Simulation summary

HSE06 hybrid DFT gives cubic ordered Rb0.5Na0.5MgH3 (space group No. 225) a computed E_g^dir of 4.07 eV.
HSE06 hybrid DFT gives Cs2TiW3O12 (space group Cm) a computed E_g^dir of 4.44 eV, a computed SOC-corrected band gap of 4.18 eV and a calculated density of 6.45 g/cm³. Measurements on CsTi0.5W1.5O6 (alloy, Fd-3m) find a band gap of 3.5 eV (diffuse reflectance).
HSE06 hybrid DFT predicts that monoclinic Bi4RuBr2 (space group No. 12) has a computed E_g^dir of 1.01 eV.
HSE06 hybrid DFT predicts that rhombohedral ScBr3 (space group No. 148) has a computed E_g^dir of 4.37 eV. Experiment gives it an optical gap of 3.5 eV (p to d band edge, approximate, optical absorption).
r2SCAN meta-GGA predicts that CuGaSi2As4 (space group I-42m) has a computed E_g^dir of 0.36 eV.
HSE06 hybrid DFT gives tetragonal ordered Na0.5Li0.5AlTe2 (space group No. 82) a computed E_g^dir of 3.26 eV.
HSE06 hybrid DFT gives TlBrO3 (space group R3m) a computed E_g^dir of 5.19 eV.
HSE06 hybrid DFT predicts that Cs2ZrSeCl4 (space group Immm) has a computed E_g^dir of 2.88 eV.
HSE06 hybrid DFT predicts that tetragonal PdAgCs2Cl5 (space group No. 123) has a computed E_g^dir of 2.73 eV, a calculated density of 3.86 g/cm³ and a signed distance to the hull of all other phases (positive above) of 9 meV/atom.
HSE06 hybrid DFT predicts that orthorhombic NbCs2O2N (space group No. 62) has a computed E_g^dir of 3.70 eV.
HSE06 hybrid DFT predicts that rhombohedral ordered In0.5Al0.5As (space group No. 160) has a computed E_g^dir of 1.26 eV.
HSE06 hybrid DFT gives PbTi2O5 (space group Pmmn) a computed E_g^dir of 3.98 eV.